Computed values

| formula | symmetry | case | theory | remark | result | expt. |
|---|---|---|---|---|---|---|
| Si2CGe | Pmn21 | (110) surface, 9.2 Å film | PBEsol | - | density of states within about 0.2 eV of the Fermi energy 0.235 states/eV per atom | - |
| (100)-oriented MnP-type iridium monosilicide surface | No. 62 | 8.3 Å thin film | PBEsol | - | WF 5.08 eV | IrSi (Pnma): work function 5.08 eV (photoemission in UHV) |
| CuAu-type NaBi | - | - | SCAN | - | density of states within about 0.2 eV of the Fermi energy 0.367 states/eV per atom; mean Fermi speed 10.77 10⁵ m/s | - |
| ZnSiO$_3$ (zinc metasilicate) | No. 155 | - | rigid-ion Morse (force field) | - | isotropic shear modulus μ (Hill approximation) 73.55 GPa; E$_{Hill}$ 198.5 GPa; elastic tensor component C$_{11}$ 344.8 GPa; elastic tensor component C$_{12}$ 187.5 GPa; elastic tensor component C$_{13}$ 110.3 GPa; elastic tensor component C$_{33}$ 473.0 GPa | - |
| Ga$_5$PAs$_4$ | No. 8 | - | HSE06 | - | calculated width of the largest electronic gap close to E$_F$ 1.625 eV; calculated energy gap between occupied and unoccupied states 1.625 eV | GaP0.2As0.8 (alloy, F-43m): band gap 1.67 eV (polycrystal, 1e+17 carriers per cm³, 300 K, direct, electroreflectance) |
| Fe$_2$CoAl | No. 123 | - | PBE | - | net magnetic moment μ 1.44 μB/atom | - |
| PtSeTe | P3m1 | (11-20) surface, 3.9 Å film | PBE | - | VBM depth below vacuum 4.69 eV | - |
| D03 Ti$_3$Nb | - | - | PBEsol | - | density of states within about 0.4 eV of the Fermi energy 2.000 states/eV per atom; largest atomic spin magnetic moment 0.007 μB | - |
| (110)-oriented HfZrC$_2$ surface | No. 123 | 11.5 Å thin film | PET-OMAD-S (machine-learned potential) | - | γ$_{surf}$ 1.85 J/m² | - |
| (010)-oriented Zn$_5$S$_4$Se surface | No. 8 | 3.8 Å thin film | PBE | doubtful: it includes the strain energy of another functional's geometry | γ$_{surf}$ 0.39 J/m² | - |
| FeNiCl$_4$ | No. 12 | two-dimensional (2D) nanosheet, 2 monolayers | rev-vdW-DF2 | - | net magnetic moment μ 1.00 μB/atom | - |
| Pt$_3$SSe$_5$ | - | neutral antisite Pt on the Se sublattice (site 3 of 5) in a sheet, 27-atom supercell, elemental reference states | r2SCAN | doubtful: it includes the strain energy of another functional's geometry | E$_f$ 1.97 eV | - |
| Si2N2O | Cmc21 | (110) surface, 18.8 Å film | LDA | doubtful: it includes the strain energy of another functional's geometry | γ$_{surf}$ 2.16 J/m² | - |
| Li$_3$Ag | No. 225 | - | PET-OMAD-S (machine-learned potential) | - | isotropic shear modulus μ (Hill approximation) 8.35 GPa; E$_{Hill}$ 22.66 GPa; highest Gamma-point phonon wavenumber of the calculated cell 351.9 cm-1; Poisson's ratio (Hill) 0.357 | - |
| Ga$_4$AlAs$_5$ | No. 82 | - | PBEsol | - | cell parameter a 8.995 angstrom; c lattice constant 5.689 angstrom; D$_{calc}$ 4.910 g/cm³; ⟨d$_{NN}$⟩ 2.462 angstrom; mean bond length at the Al site for 4-fold coordination 2.459 angstrom | - |
| NiB (nickel monoboride) | No. 63 | (001)-oriented surface, 5.9 Å thin film | PBEsol | - | density of states within about 0.2 eV of the Fermi energy 0.323 states/eV per atom | - |
| (100)-oriented HfW surface | No. 65 | 11.7 Å thin film | PBE | - | density of states within about 0.2 eV of the Fermi energy 1.228 states/eV per atom | - |
| AuAg4In3 | P-6m2 | Cd substituting for In (next to 12 In), 1 in 12 | r2SCAN+SOC | doubtful: it includes the strain energy of another functional's geometry | substitution energy -0.01 eV | - |
| skippenite (Bi2Se2Te) | R-3m | sheet, 2 layers | PBE+D3(BJ) | - | energy of cleavage 0.43 J/m² | - |
| Mg$_2$GeSiN$_4$ | No. 7 | Bi dopant on a Si site, substitution level 1/4 | r2SCAN | - | net spin magnetic moment per cell 1 μB; largest atomic spin magnetic moment 0.239 μB | - |
| Hf$_2$ZrTiO$_8$ | No. 6 | neutral native Hf interstitial, simulation box of 24 atoms | PBE | - | largest displacement of a host atom 1.649 angstrom | - |
| ZnTe (zinc telluride) | - | (10$\bar{1}$0)-oriented film, ~11 Å thick | HSE06@PBE | - | VBM depth below vacuum 5.71 eV | - |
| SiCO4 | C2221 | (110) surface, 13.3 Å film | PBEsol | - | electron affinity (EA) 5.62 eV | - |
| NbVN2 | P-6 | - | PET-MAD-S 1.6 (machine-learned potential) | - | isotropic shear modulus μ (Hill approximation) 183.5 GPa; E$_{Hill}$ 455.5 GPa; elastic tensor component C$_{11}$ 525.5 GPa; elastic tensor component C$_{12}$ 205.9 GPa; elastic tensor component C$_{13}$ 135.8 GPa; elastic tensor component C$_{33}$ 635.5 GPa | - |
| LaGa2 | Cmmm | under -2.4% of biaxial strain in the (11-20) plane | PBEsol | - | density of states within about 0.4 eV of the Fermi energy 0.639 states/eV per atom | - |
| TaMoC$_2$ | No. 187 | - | MACE-MPA-0 (machine-learned potential) | - | E$_f$ -0.20 eV atom⁻¹ | - |
| Li$_6$GeMoO$_8$ | No. 3 | neutral Li monovacancy (site 5 of 6), simulation box of 32 atoms | SCAN | doubtful | net spin magnetic moment per cell 0.375 μB; largest atomic spin magnetic moment 0.080 μB | - |
| Ga4N3P | P3m1 | Si substituting for P, 1 in 4 | PBEsol | doubtful | density of states within about 0.4 eV of the Fermi energy 0.079 states/eV per atom | - |
| Ti3Ag | Pm-3m | (111) surface, 4.7 Å film | LDA | - | WF 3.94 eV | - |
| Bi$_4$SSe$_5$ | - | two-dimensional (2D) nanosheet | PBEsol | - | cell parameter a 4.090 angstrom; b 7.084 angstrom; thickness between the outermost atoms 7.026 angstrom | - |
| (100)-oriented rutile-type silicon dioxide surface | - | 10.6 Å thin film | PBE+D3 | doubtful: it includes the strain energy of another functional's geometry | γ$_{surf}$ 1.33 J/m² | SiO2 (amorphous): mean surface energy 0.27 J/m² (surface enthalpy) |
| Al$_4$P$_3$As | No. 38 | neutral P monovacancy (site 2 of 2), 32-atom supercell, elemental reference states | SevenNet-l3i5 (machine-learned potential) | - | E$_f$ 4.07 eV | - |